Simulation summary

LiAg2VS4 (I-4) was studied in r²SCAN, where its enthalpy of formation equals -0.7 eV/atom.
Ba2Cd3Al (Pmc2_1) was studied in r²SCAN+rVV10, where its calculated density equals 5.86 g/cc, its cohesive energy Ec equals 2.36 eV/atom and its DOS(EF) equals 0.739 per eV per atom.
YSnF7 (P2_1) was studied in r²SCAN+rVV10, where its net spin moment equals 0.0 μB/atom.
CdZn9 (P-6m2) was studied in r²SCAN, where its calculated density equals 7.70 g/cc, its E_compound − E_competing phases equals 40 meV per atom, its cohesive energy Ec equals 1.39 eV/atom and its DOS(EF) equals 0.24 per eV per atom.
Within r²SCAN, LaNiC2 (Cmcm) is found to have an incompressibility of 143 GPa.
Within r²SCAN, Na2SnTeO6 (P2_1/c) is found to have a mean atomic volume of 11 A^3/atom. In experiments on it, the volume is 11.35 Å³/atom (diffraction).
Within r²SCAN+rVV10, Y2Th4Ni2Zn (Immm) is found to have an enthalpy of formation of -0.2 eV/atom.
Within HSE, CsSnBi (Imm2) is found to have a calculated minimum direct band gap of 1.02 eV.
ZnInGaS4 (R3m) was studied in r²SCAN+rVV10, where its depth of the highest occupied state below the vacuum level in an isolated layer equals 5.38 eV, its vacuum level offset ΔE_vac between the two sides of an isolated layer equals 2.68 eV, its calculated bandgap difference ΔEg (isolated layer minus bulk crystal) equals -0.32 eV, its 2D magnetization M2D of a freestanding layer equals 0 μB per nm² and its energy per unit area required to peel a layer from the bulk equals 36.7 meV/Å^2.
Within r²SCAN, Y2NiPt (Pmc2_1) is found to have an incompressibility of 96 GPa.
LiBeBN2 (P3m1) was studied in r²SCAN, where its enthalpy of formation equals -1.0 eV/atom.
Pb7Th3Si6O25 (P3) was studied in DD-r²SCANH with spin-orbit coupling, where its calculated energy band gap equals 4.7 eV.
Within r²SCAN+U+rVV10, MnCrBr4 (Fdd2) is found to have a mean atomic volume of 26 A^3/atom.
Within r²SCAN+rVV10, BaCuNbSe4 (I-4) is found to have a calculated density of 5.45 g/cc, an E_compound − E_competing phases of 14 meV per atom and a cohesive energy Ec of 4.61 eV/atom.
Within r²SCAN+U, V5O8 (C2/m) is found to have a calculated density of 4.60 g/cc and an E_compound − E_competing phases of 73 meV per atom.
Cs2BeF4 (Pnma) was studied in r²SCAN, where its electronic dielectric permittivity εel (r2SCAN meta-GGA) equals 2.18.
Cs3LiNi2O4 (I4/mmm) was studied in r²SCAN, where its calculated density equals 3.67 g/cc, its E_compound − E_competing phases equals 194 meV per atom and its cohesive energy Ec equals 3.63 eV/atom.
Within r²SCAN+rVV10, AgGaP2Se6 (P-31c) is found to have an enthalpy of formation of -0.3 eV/atom.
GdPtZn2 (I4/mmm) was studied in r²SCAN, where its enthalpy of formation equals -0.6 eV/atom.
Li11Co2N7 (P1) was studied in r²SCAN, where its calculated minimum direct band gap equals 0.38 eV.
Within r²SCAN+U, NaCuNiF6 (P312) (remark: the magnetic order is undecided) is found to have a net spin moment of 0.4 μB/atom.
Within GGA-PBEsol, MgGeTeO6 (P312) is found to have an enthalpy of formation of -1.7 eV/atom.
Within r²SCAN+rVV10, Fe3WN4 (Pmn21) is found to have a calculated energy band gap of 0.2 eV.
Li4Eu3Sb4 (Immm) was studied in r²SCAN, where its incompressibility equals 39 GPa.